Within rigid-ion Morse (force field), Sr2ZrSnO6 (I4/m) (+0.75% (001) biaxial strain) is found to have a volume of 13.9 Å³/atom.

Within rSCAN, L12 LuAl3 (Pm-3m) is found to have a volume of 18.1 Å³/atom.

Within DFT (PBEsol), HfSn3O8 (Cmmm) is found to have a volume of 10.9 Å³/atom.

Pd3NiGe2Si2 (Pm) (+2% biaxial strain in the (001) plane) was studied in TPSS, where its volume equals 15.0 Å³/atom.

Within DFT (r2SCAN), RuGa3 (P42/mnm) is found to have a volume of 17.6 Å³/atom. Measurements on it find a volume of 17.56 Å³/atom (diffraction).

PdCuTi4 (P4/mmm) was studied in DFT (PBE), where its volume equals 18.4 Å³/atom.

Within SevenNet-l3i5 (machine-learned potential), HfSi3C4 (P3m1) is found to have a volume of 11.9 Å³/atom.

CsAgO (I4/mmm) (uniaxial strain ε = +0.75% along [100]) was studied in DFT (PBEsol), where its volume equals 26.4 Å³/atom. In experiments on unstrained CsAgO (I4/mmm), the volume is 26.96 Å³/atom (diffraction).

Within DFT (PBEsol), ordered Zn3P1.5As0.5 (R-3m) is found to have a volume of 18.3 Å³/atom.

Cu2NiSn (Pm) (uniaxial strain ε = +0.5% along [100]) was studied in DFT (PBEsol), where its volume equals 13.3 Å³/atom. Measurements on unstrained Cu2NiSn (Fm-3m) find a volume of 13.26 Å³/atom (diffraction).

FePdAgIn (F-43m) (at 4 GPa) was studied in DFT (PBE), where its volume equals 16.3 Å³/atom.

Within PET-OMat-S (machine-learned potential), TaSi5C5Sn (P3) (uniaxial strain ε = +3% along [11-20]) is found to have a volume of 12.6 Å³/atom.

Mg5ZnO6 (Amm2) was studied in DFT (PBEsol), where its volume equals 11.1 Å³/atom.

Ba3Zr2SnO9 (P4/mmm) (P = 3 GPa) was studied in DFT (PBEsol), where its volume equals 14.2 Å³/atom.

Hf2Ag (I4/mmm) (P = 1.5 GPa) was studied in DFT (PBEsol), where its volume equals 19.6 Å³/atom.

Within r2SCAN+rVV10, TiPt3Si4 (Pm) is found to have a volume of 15.2 Å³/atom.

MoFe (Cmme) (+2% uniaxial strain along [100]) was studied in EAM (force field), where its volume equals 13.9 Å³/atom.

Within DFT (PBE), FePO4 (Cmcm) (+2% (001) biaxial strain) is found to have a volume of 11.6 Å³/atom. In the lab, unstrained FePO4 (P3121) shows a volume of 13.73 Å³/atom (diffraction).

TaCo3 (R-3m) (uniaxial strain ε = +3% along [0001]) was studied in EAM (force field), where its volume equals 12.4 Å³/atom. In experiments on unstrained TaCo3 (R-3m), the volume is 12.21 Å³/atom (diffraction).

Within GFN1-xTB (tight binding), Ga2AlP3 (P3m1) (+1% biaxial strain in the (0001) plane) is found to have a volume of 22.4 Å³/atom.

Within DFT (PBE), RuCo3Si8 (Cmmm) is found to have a volume of 13.6 Å³/atom.

ordered Ta0.5Nb0.5As0.5P0.5 (Imm2) (-1.2% (010) biaxial strain) was studied in SevenNet-0 (machine-learned potential), where its volume equals 16.9 Å³/atom.

Within PET-MAD-S 1.6 (machine-learned potential), GaBAs2 (R3m) (P = 3 GPa) is found to have a volume of 17.5 Å³/atom.

PdIr2GeSi2 (P4mm) (P = 4 GPa) was studied in DFT (PBEsol), where its volume equals 13.9 Å³/atom.